Computed values

With DFT-r2SCAN, we obtain for Ga$_7$P$_4$Sb$_3$ in R3m, #160 (remark: without LO-TO splitting) a highest optical phonon frequency at Γ of 364 cm-1.

With r²SCAN+rVV10, we obtain for sodium molybdenum bromide (Na$_2$MoBr$_6$) in R$\bar{3}$, #148 (remark: without LO-TO splitting) a highest optical phonon frequency at Γ of 226 cm-1.

Calculations on barium ruthenium lead oxide (BaRuPb$_2$O$_6$) in R$\bar{3}$, #148 with DFT-HSE06 (remark: without LO-TO splitting) yield a highest optical phonon frequency at Γ of 640 cm-1.

Calculations on intermetallic Ag$_2$GaAl$_2$ in P$\bar{3}$m1, #164 with DFT-HSE06 (remark: without LO-TO splitting) yield a highest optical phonon frequency at Γ of 283 cm-1.

In the lab, CdO (rocksalt, Fm-3m) shows a highest zone-centre phonon of 262 cm⁻¹ (infrared measurements). With DFT-r2SCAN, we obtain for cadmium oxide (CdO) in P3m1, #156 (remark: without LO-TO splitting) a highest optical phonon frequency at Γ of 458 cm-1.

With r²SCAN+D3(BJ), we obtain for Sb$_4$O$_2$S$_2$TeSe in Cm, #8 (-2% strain applied along the [010] axis) (remark: without LO-TO splitting) a highest optical phonon frequency at Γ of 623 cm-1.

With DFT-PBEsol, we obtain for intermetallic CuAgZn$_2$ in Fm$\bar{3}$m, #225 (remark: without LO-TO splitting) a highest optical phonon frequency at Γ of 183 cm-1.

With optB88-vdW, we obtain for strontium lead phosphide (SrPbP) in P4/nmm, #129 (under 4.5 GPa pressure) (remark: without LO-TO splitting) a highest optical phonon frequency at Γ of 329 cm-1.

Calculations on HfGe$_3$O$_8$ in Pm, #6 with DFT-r2SCAN (remark: without LO-TO splitting) yield a highest optical phonon frequency at Γ of 903 cm-1.

With PET-OMat-S (machine-learned potential), we obtain for tin lead telluride (SnPb$_5$Te$_6$) in P$\bar{3}$1m, #162 (remark: without LO-TO splitting) a highest optical phonon frequency at Γ of 106 cm-1.

Calculations on Ba2Sr2AsSbI2 in P2/m (on the lattice of Ba2Sr2AsSbBr2) with DFT-HSE06 (remark: without LO-TO splitting) yield a highest optical phonon frequency at Γ of 153 cm-1.

Calculations on Rb$_5$CuO$_2$Te in P4/mmm, #123 with HISS (remark: without LO-TO splitting) yield a highest optical phonon frequency at Γ of 635 cm-1.

With DFT-PBEsol, we obtain for Ti2PtAu in P4/mmm (remark: without LO-TO splitting) a highest optical phonon frequency at Γ of 285 cm-1.

With PET-OMAD-S (machine-learned potential), we obtain for LaRu$_2$BGe$_2$ in P4/mmm, #123 (remark: without LO-TO splitting) a highest optical phonon frequency at Γ of 557 cm-1.

Calculations on intermetallic Cu$_2$Ag in P4/nmm, #129 with DFT-PBEsol (remark: without LO-TO splitting) yield a highest optical phonon frequency at Γ of 237 cm-1.

Calculations on rubidium lithium yttrium fluoride (Rb$_2$LiYF$_6$) in Fm$\bar{3}$m, #225 with DFT-PBEsol (remark: without LO-TO splitting) yield a highest optical phonon frequency at Γ of 483 cm-1.